Calculated properties

FeGa2 (Fm-3m) / PET-OMat-S (machine-learned potential) (remark: not the ground state) / mean atomic volume 15.8 Å3/atom
Ta3Tl (P4/mmm) / HISS / mean atomic volume 18.7 Å3/atom
Na2SnTeO6 (R3), uniaxial strain ∥ [0001]: -2% / MACE-MPA-0 (machine-learned potential) / mean atomic volume 13.4 Å3/atom [measured: unstrained Na2SnTeO6 (P21/c): volume 11.35 Å³/atom (diffraction)]
PtSbTe (Pmn21) / N12 / mean atomic volume 24.3 Å3/atom
TaNbP2 (Pmm2), +1.5% biaxial strain in the (010) plane / DFT-PBEsol / mean atomic volume 15.8 Å3/atom
Ag2GaO4 (I4_1/a) / DFT-HSE06 / mean atomic volume 11.7 Å3/atom
AgHg2GaTe4 (I-42m), under biaxial strain of -1.2% in the (001) plane / DFT-PBEsol / mean atomic volume 31.9 Å3/atom
gallium(III) antimonide-I / DFT-r2SCAN / mean atomic volume 28.8 Å3/atom
chalcopyrite magnesium germanium diarsenide / PET-OMat-S+D3(BJ) (machine-learned potential) / mean atomic volume 24.6 Å3/atom
NaSr2LaSe4 (P2/m) / DFT-PBEsol / mean atomic volume 28.6 Å3/atom
LiHgSBr (P3m1) / DFT (LDA) / mean atomic volume 24.4 Å3/atom
Mg2GeS4 (Fd-3m) / DFT-r2SCAN / mean atomic volume 19.5 Å3/atom
La4O (Pm-3m), under biaxial strain of -0.8% in the (110) plane / DFT-PBEsol / mean atomic volume 26.2 Å3/atom
NaCaIrH6 (F-43m) / DFT-r2SCAN / mean atomic volume 10.3 Å3/atom
RbMgAuS2 (Cmme) / SOGGA / mean atomic volume 24.5 Å3/atom
Mg5S4Se (I4/mmm) / DFT-PBEsol / mean atomic volume 18.0 Å3/atom
Ta3NbVN5 (P3m1) / r²SCAN+SOC / mean atomic volume 10.4 Å3/atom
BaCaAg2As2 (P-3m1) / PET-MAD-S 1.6 (machine-learned potential) / mean atomic volume 24.9 Å3/atom
InSnSb (P6_3mc), uniaxial strain ∥ [0001]: +2.4% / DFT-r2SCAN / mean atomic volume 30.3 Å3/atom
CdHg2ZnS4 (Amm2) / DFT-PBEsol / mean atomic volume 23.5 Å3/atom
Hf2Ti3Ir (R-3m) / DFT-r2SCAN / mean atomic volume 18.0 Å3/atom
TaNb2AsBi2 (Imm2) / DFT-PBEsol / mean atomic volume 20.7 Å3/atom
YScGa (P4/nmm) / DFT-r2SCAN / mean atomic volume 24.1 Å3/atom
Y2ZnGa (Amm2) / DFT-r2SCAN / mean atomic volume 23.6 Å3/atom